formula, space group, experiment, functional, formation energy [eV/atom]
calcium ferrite (CaFe₂O₄), "P2₁, monoclinic", "CaFe2O4 (Pnma): formation enthalpy = -1480 kJ/mol (298 K, thermochemical tables)", r2SCAN+U, -2.14
ordered MnSe₀.₅S₀.₅, "Cmc2₁, orthorhombic", -, r2SCAN+rVV10, -0.93
Li₂Be₅H₁₂, "C2, monoclinic", -, DFT-PBE, -0.12
thallium chlorate (TlClO₃), "R3m, rhombohedral", TlClO3 (phase not stated): formation enthalpy = -134 kJ/mol (298 K), DFT-HSE06, -0.23
FeBrCl₂, "C2/c, monoclinic", -, r2SCAN+U+rVV10, -0.84
Rb₂CrF₄, "P4/mmm, tetragonal", -, DFT-HSE06, -2.83
Tl₂CoI₄, "P2₁, monoclinic", -, r2SCAN+U+rVV10, -0.54
TmPd₄In₃, "Im3̄m, cubic", -, DFT-PBE, -0.63
CeCoCu, "Pnma, orthorhombic", -, DFT-r2SCAN, -0.13
PH₄F, "P4/nmm, tetragonal", -, r2SCAN+D4, -0.50
Y₂NiPbP, "P6₃/mmc, hexagonal", -, DFT-r2SCAN, -1.04
Hf₂Zr₃GaAl₃, "P6₃/mcm, hexagonal", -, DFT-r2SCAN, -0.47
MnO(SO₄)·H₂O, "C2, monoclinic", -, DFT-r2SCAN, -1.41
CsFe₂(PO₄)₂, "I4̄2m, tetragonal", -, DFT-r2SCAN, -2.15
TlCrSe₂, "P6₃/mmc, hexagonal", -, DFT-r2SCAN, -0.72
Li₂CuMn₃N₃, "Pmmn, orthorhombic", -, DFT-r2SCAN, -0.38